{"formula": "beta-quartz SiO2", "case": "uniaxial strain ∥ [0001]: -1.6%", "xc": "optB88-vdW", "calculated energy gap [eV]": 6.35, "experimental value": "unstrained SiO2 (amorphous, fused silica): band gap 8.9 eV"}
{"formula": "LiScTiCoCu2Al3", "sg": "Pm", "xc": "r2SCAN", "Θ_D (elastic) [K]": 454.0}
{"formula": "FeNiF6", "sg": "R-3, rhombohedral", "xc": "PBEsol+SOC", "magnetization M [μ_B/atom]": 0.75}
{"formula": "Ca2MgAg4Zn3", "sg": "P-4m2", "xc": "PET-MAD-S 1.6 (machine-learned potential)", "shear modulus (VRH average) [GPa]": 10.01, "Hill-averaged Young's modulus [GPa]": 28.26, "elastic modulus C11 [GPa]": 53.25, "elastic modulus C12 [GPa]": 51.47, "elastic modulus C13 [GPa]": 51.11, "elastic modulus C33 [GPa]": 78.98}
{"formula": "Gd2CrO6", "sg": "I-42m, tetragonal", "xc": "r2SCAN", "remark": "doubtful", "hole eff. mass (directional harmonic avg.) [m_e]": 2.240}
{"formula": "InTe", "sg": "Fm-3m, cubic", "case": "uniaxial strain ∥ [111]: -1.2%", "xc": "r²SCAN-L", "mean atomic volume [A^3/atom]": 30.6, "experimental value": "unstrained InTe (Fm-3m): volume 29.22 Å³/atom (diffraction)"}
{"formula": "BiInS3", "sg": "Cmc2_1, orthorhombic", "xc": "optB88-vdW", "remark": "doubtful: it includes the strain energy of another functional's geometry", "ΔE_f [eV atom⁻¹]": -0.61}
{"formula": "Fe5Ge3", "sg": "I4/mcm, tetragonal", "xc": "WC", "magnetization M [μ_B/atom]": 1.23, "experimental value": "Fe5Ge3 (B8_2, P63/mmc): saturation moment per atom 1 μB (0 K)"}
{"formula": "stannite-type Cu2ZnSiS4", "case": "(110) biaxial strain, ε = +1.6%", "xc": "r2SCAN", "mean atomic volume [A^3/atom]": 18.2, "experimental value": "unstrained Cu2ZnSiS4 (Pmn21): volume 18.26 Å³/atom (296 K, diffraction)"}
{"formula": "Ca3Ti2O7", "sg": "Cmc21", "case": "+1.5% biaxial strain in the (001) plane", "xc": "PET-OMAD-S (machine-learned potential)", "ΔE vs. the undeformed cell [meV/atom]": 4.151, "mean in-plane normal stress in the tension-positive convention [GPa]": 3.667}
{"formula": "Heusler Co2MnGa", "xc": "rVV10", "ΔE_f [eV atom⁻¹]": -0.22, "experimental value": "formation enthalpy -120 kJ/mol (powder, 298 K, high-temperature direct synthesis calorimetry)"}
{"formula": "Co2MnPd", "sg": "P4/nmm, tetragonal", "xc": "PBEsol", "magnetization M [μ_B/atom]": 1.40}
{"formula": "MgZn6Se5Te2", "sg": "R3m, rhombohedral", "xc": "PET-OMAD-S (machine-learned potential)", "B_0 [GPa]": 54}
{"formula": "Ni2Cu2InBi", "sg": "P-6m2, hexagonal", "xc": "HSE06", "calculated energy gap [eV]": 0.00}
{"formula": "Sr2ZrIrO6", "sg": "C2/m, monoclinic", "xc": "PBEsol", "magnetization M [μ_B/atom]": 0.06}
{"formula": "SrCuSF", "sg": "P4/nmm, tetragonal", "xc": "MS2", "mean atomic volume [A^3/atom]": 16.6, "experimental value": "volume 16.94 Å³/atom (diffraction)"}
{"formula": "RuI3", "sg": "P6_3/mcm, hexagonal", "xc": "vdW-DF3-opt2", "density of states N(E) averaged over approximately E_F ± 0.2 eV [states/eV per atom]": 0.981}
{"formula": "Ba2ZrPdO6", "sg": "Fm-3m, cubic", "xc": "r2SCAN", "mean atomic volume [A^3/atom]": 13.8}
{"formula": "Cs2Rb2AuBr2Cl", "sg": "P2/m, monoclinic", "xc": "DD-RSH-CAM", "calculated smallest direct gap [eV]": 5.344}
{"formula": "GdNbO4", "sg": "C2/c", "xc": "PBEsol", "ΔE_f [eV atom⁻¹]": -3.26}
{"formula": "Ir2CoPdSi2", "sg": "P3m1", "case": "on the lattice of Ir2CoNiSi2", "xc": "HISS", "calculated energy gap [eV]": 0.00}
{"formula": "Co4PtMn3", "sg": "R3m, rhombohedral", "xc": "r2SCAN", "density of states N(E) averaged over approximately E_F ± 0.2 eV [states/eV per atom]": 0.645, "spin polarisation in the vicinity of the Fermi level [%]": -51.33, "maximum site-projected spin moment [Bohr magnetons]": 3.778}
{"formula": "C6H8N2", "sg": "P2_1/c, monoclinic", "case": "external pressure of 3 GPa", "xc": "GW (G0W0 from r²SCAN)", "calculated smallest direct gap [eV]": 5.046}
{"formula": "BSe", "sg": "P-3m1, trigonal", "xc": "rev-vdW-DF2", "photon energy at which the absorption coefficient reaches 10 μm⁻¹ [eV]": 3.194, "reflectance at 589 nm [%]": 25.76, "refractive index n (λ = 589 nm)": 3.061, "extinction coefficient at 589 nm": 0.000, "refractive index n (λ = 193 nm)": 2.090, "extinction coefficient at 193 nm": 2.702}
{"formula": "Hf4Ta4MnRu7", "sg": "P-43m, cubic", "xc": "r2SCAN", "density of states N(E) averaged over approximately E_F ± 0.4 eV [states/eV per atom]": 0.729}
{"formula": "Ag5Pd5Sn2", "sg": "Pmm2", "case": "Pmm2 order with 58% unlike pairs", "xc": "vdW-DF3-opt2", "density of states N(E) averaged over approximately E_F ± 0.4 eV [states/eV per atom]": 0.365}
{"formula": "CuAgGa2Se4", "sg": "Fmm2", "xc": "HSE06", "remark": "doubtful: it includes the strain energy of another functional's geometry", "total-energy difference E − E(ordered I-4) [meV/atom]": 22.54}
{"formula": "Cd3Be2Se4Te", "sg": "R3m, rhombohedral", "case": "uniaxial strain ∥ [0001]: +1%", "xc": "PBEsol", "calculated energy gap [eV]": 0.00}
{"formula": "YAuO2", "sg": "P6_3/mmc, hexagonal", "case": "(0001) biaxial strain, ε = +1%", "xc": "HSE06@PBE", "calculated energy gap [eV]": 3.42}
{"formula": "S", "sg": "Pnnm, orthorhombic", "case": "external pressure of 6 GPa", "xc": "HSEsol", "calculated energy gap [eV]": 2.22, "experimental value": "S (orthorhombic, Fddd) at ambient pressure: band gap 2.6 eV"}
{"formula": "Si2GeC3", "sg": "Cm, monoclinic", "xc": "PBEsol", "mean atomic volume [A^3/atom]": 10.9}
{"formula": "Mg2SnSiN4", "sg": "I-4", "xc": "PBEsol", "lowest optical phonon frequency at Γ (imaginary shown as negative) [cm⁻¹]": 225.8, "one-third of the trace of the high-frequency dielectric tensor": 5.277, "directionally averaged long-wavelength refractive index": 2.297, "optical birefringence (extraordinary minus ordinary)": 0.091}